When Sr8Pa3RuF44 in P1 is calculated with r2SCAN meta-GGA (remark: the magnetic order is undecided), the largest atomic magnetic moment is 1.60 μB, the magnetization is 0.04 T and the energy advantage of parallel spin alignment over the best alternative arrangement is 0.0 meV per magnetic atom.

When ytterbium dodecaboride in Fm-3m is calculated with r2SCAN+rVV10, the largest atomic magnetic moment is 0.31 μB, the magnetization is 0.00 T, the modulus of the electron spin polarization P(EF) is 0.00 % and the energy advantage of parallel spin alignment over the best alternative arrangement is -5 meV per magnetic atom.

We ran r2SCAN meta-GGA on Cr2Ga in I4/mmm and found that its largest atomic magnetic moment is 2.63 μB, its magnetization is 0.00 T, its modulus of the electron spin polarization P(EF) is 0.00 % and its energy advantage of parallel spin alignment over the best alternative arrangement is -309 meV per magnetic atom.

When LaFeTeO6 in P-31c is calculated with r2SCAN meta-GGA, the largest atomic magnetic moment is 3.94 μB, the magnetization is 0.00 T and the energy advantage of parallel spin alignment over the best alternative arrangement is -5 meV per magnetic atom.

We ran r2SCAN meta-GGA on Hf15ReO32 in P1 (remark: the magnetic order is undecided) and found that its largest atomic magnetic moment is 0.49 μB, its magnetization is 0.02 T and its energy advantage of parallel spin alignment over the best alternative arrangement is 0.0 meV per magnetic atom.

When Sr24SnNb15O64 in R3m is calculated with r2SCAN meta-GGA (remark: the magnetic order is undecided), the largest atomic magnetic moment is 0.27 μB, the magnetization is 0.01 T and the modulus of the electron spin polarization P(EF) is 89 %.

When Ga4V2O9 in P-3c1 is calculated with HSE06 hybrid DFT, the largest atomic magnetic moment is 1.53 μB, the magnetization is 0.00 T and the energy advantage of parallel spin alignment over the best alternative arrangement is -3 meV per magnetic atom.

We ran r2SCAN meta-GGA on ZrV15P64 in C2 and found that its largest atomic magnetic moment is 1.67 μB and its magnetization is 0.01 T.

When Y17Zr6TiO36 in P1 is calculated with r2SCAN meta-GGA (remark: the magnetic order is undecided), the largest atomic magnetic moment is 1.24 μB, the magnetization is 0.01 T and the energy advantage of parallel spin alignment over the best alternative arrangement is 0.0 meV per magnetic atom.

We ran r2SCANh on NbBe8Sn7As16 in I-4 and found that its largest atomic magnetic moment is 0.61 μB and its magnetization is 0.02 T.

We ran r2SCANh on Zn16Ge8Si7BN32 in P1 (remark: the magnetic order is undecided) and found that its largest atomic magnetic moment is 0.29 μB and its magnetization is 0.02 T.

We ran r2SCAN meta-GGA on MnCo3B4 in Pm and found that its largest atomic magnetic moment is 2.19 μB, its magnetization is 0.42 T, its modulus of the electron spin polarization P(EF) is 64 % and its energy advantage of parallel spin alignment over the best alternative arrangement is 12 meV per magnetic atom. When Co0.75Mn0.25B (alloy, Pnma) is measured, the saturation moment per atom is 0.2646 μB (VSM).

When Zr4V4Ni3Ru in Amm2 is calculated with r2SCAN meta-GGA (remark: the magnetic order is undecided), the largest atomic magnetic moment is 1.06 μB, the magnetization is 0.20 T, the modulus of the electron spin polarization P(EF) is 6 % and the energy advantage of parallel spin alignment over the best alternative arrangement is 0.0 meV per magnetic atom.

When Ti3V2Mn3 in Immm is calculated with r2SCAN meta-GGA, the largest atomic magnetic moment is 1.73 μB, the magnetization is 0.00 T and the modulus of the electron spin polarization P(EF) is 0.00 %.

We ran r2SCAN+rVV10 on sodium gadolinium sulfide in R-3m and found that its largest atomic magnetic moment is 6.96 μB, its magnetization is 0.00 T and its energy advantage of parallel spin alignment over the best alternative arrangement is -2 meV per magnetic atom. As measured, it has a saturation moment per atom of 1.8 μB (powder, 0.5 K, SQUID magnetometry).

We ran r2SCAN meta-GGA on Ce5CO4 in I4/m (remark: the magnetic order is undecided) and found that its largest atomic magnetic moment is 0.75 μB, its magnetization is 0.00 T and its modulus of the electron spin polarization P(EF) is 0.00 %.

We ran r2SCAN meta-GGA on Ba7Mn6O19 in C2/m and found that its largest atomic magnetic moment is 2.40 μB, its magnetization is 0.00 T and its energy advantage of parallel spin alignment over the best alternative arrangement is -76 meV per magnetic atom.

We ran HSEsol on Sr16SnV7O32 in C2/m (remark: the magnetic order is undecided) and found that its largest atomic magnetic moment is 0.76 μB, its magnetization is 0.02 T and its energy advantage of parallel spin alignment over the best alternative arrangement is -6 meV per magnetic atom.

When CaCr2F12 in R-3 is calculated with r2SCAN+rVV10 (remark: the magnetic order is undecided), the largest atomic magnetic moment is 0.82 μB, the magnetization is 0.12 T and the energy advantage of parallel spin alignment over the best alternative arrangement is 0.0 meV per magnetic atom.

When MnZrO3 in R-3 is calculated with HSE06 hybrid DFT, the largest atomic magnetic moment is 4.24 μB, the magnetization is 0.00 T and the energy advantage of parallel spin alignment over the best alternative arrangement is -16 meV per magnetic atom.

When Hf3Co8Ga in R3m is calculated with r2SCAN meta-GGA, the largest atomic magnetic moment is 1.48 μB, the magnetization is 0.68 T, the modulus of the electron spin polarization P(EF) is 57 % and the energy advantage of parallel spin alignment over the best alternative arrangement is 45 meV per magnetic atom.

When Sc11Ga20WO48 in P1 is calculated with r2SCAN meta-GGA, the largest atomic magnetic moment is 1.45 μB and the magnetization is 0.04 T.

We ran r2SCAN meta-GGA on V2MnSi6 in C222 (remark: the magnetic order is undecided) and found that its largest atomic magnetic moment is 1.19 μB, its magnetization is 0.10 T, its modulus of the electron spin polarization P(EF) is 83 % and its energy advantage of parallel spin alignment over the best alternative arrangement is 21 meV per magnetic atom.

When AuCu3-type UGe3 in Pm-3m is calculated with r2SCAN+rVV10, the largest atomic magnetic moment is 1.71 μB, the magnetization is 0.00 T, the modulus of the electron spin polarization P(EF) is 0.00 % and the energy advantage of parallel spin alignment over the best alternative arrangement is -85 meV per magnetic atom.

When Mn2CoSn in Imm2 is calculated with r2SCAN meta-GGA, the largest atomic magnetic moment is 3.71 μB, the magnetization is 0.00 T and the modulus of the electron spin polarization P(EF) is 0.00 %. Measurements on Mn2CoSn (F-43m) find a saturation moment per atom of 0.745 μB (polycrystal, 5 K, SQUID).

When TiSBr in Pmmn is calculated with r2SCAN+rVV10, the largest atomic magnetic moment is 0.51 μB, the magnetization is 0.00 T, the modulus of the electron spin polarization P(EF) is 0.00 % and the energy advantage of parallel spin alignment over the best alternative arrangement is -12 meV per magnetic atom.

When Ti6PtZn in Pm-3 is calculated with r2SCAN meta-GGA, the largest atomic magnetic moment is 0.36 μB, the magnetization is 0.00 T, the modulus of the electron spin polarization P(EF) is 0.00 % and the energy advantage of parallel spin alignment over the best alternative arrangement is -5 meV per magnetic atom.

We ran r2SCAN+U on SrCa3V4(PO4)8 in C2/m and found that its largest atomic magnetic moment is 0.81 μB, its magnetization is 0.00 T and its energy advantage of parallel spin alignment over the best alternative arrangement is -2 meV per magnetic atom.

When Fe6Ga2B in P-62m is calculated with r2SCAN meta-GGA, the largest atomic magnetic moment is 2.71 μB, the magnetization is 1.68 T, the modulus of the electron spin polarization P(EF) is 71 % and the energy advantage of parallel spin alignment over the best alternative arrangement is 42 meV per magnetic atom.

When Co2ReTe4 in C2/m is calculated with r2SCAN+rVV10, the largest atomic magnetic moment is 1.28 μB, the magnetization is 0.00 T, the modulus of the electron spin polarization P(EF) is 0.00 % and the energy advantage of parallel spin alignment over the best alternative arrangement is -21 meV per magnetic atom.

When Co3Si in P6_3/mmc is calculated with r2SCAN meta-GGA, the largest atomic magnetic moment is 1.43 μB, the magnetization is 1.09 T, the modulus of the electron spin polarization P(EF) is 28 % and the energy advantage of parallel spin alignment over the best alternative arrangement is 15 meV per magnetic atom.

We ran r2SCAN meta-GGA on manganese orthogermanate in Imma and found that its largest atomic magnetic moment is 4.18 μB, its magnetization is 0.00 T and its energy advantage of parallel spin alignment over the best alternative arrangement is -75 meV per magnetic atom.